DFT results

At the GGA-PBEsol level, YSiGe in P63/mmc, #194 shows a volume per atom of 19.8 Å^3/atom. At the MACE-MPA-0 (machine-learned potential) level, Nb3Si in I-4 shows a volume per atom of 17.1 Å^3/atom. As measured, Nb3Si (Pm-3m) has a volume of 18.79 Å³/atom (diffraction). At the rVV10 level, La4HF3Cl8 in Imm2, #44 (external pressure of 1.5 GPa) shows a volume per atom of 22.6 Å^3/atom. At the HSE06+D3 level, C10H9BrClNO2 in P21, #4 (external pressure of 8 GPa) shows a volume per atom of 8.4 Å^3/atom. In the lab, C10H9BrClNO2 (P21) at ambient pressure shows a volume of 10.69 Å³/atom (110 K, diffraction). At the PET-OMAD-S (machine-learned potential) level, Bi2ZrHf3As2 in P3m1, #156 shows a volume per atom of 22.0 Å^3/atom. At the MACE-MPA-0 (machine-learned potential) level, Al2RuSr in Cmcm, #63 shows a volume per atom of 22.4 Å^3/atom. According to GGA-PBEsol, In3Cr2Hf3 in Immm, #71 ((110)-layered antiferromagnetic order) has a volume per atom of 18.6 Å^3/atom. According to rev-vdW-DF2, P2SSe2 in C2/m, #12 (external pressure of 0.5 GPa) has a volume per atom of 20.9 Å^3/atom.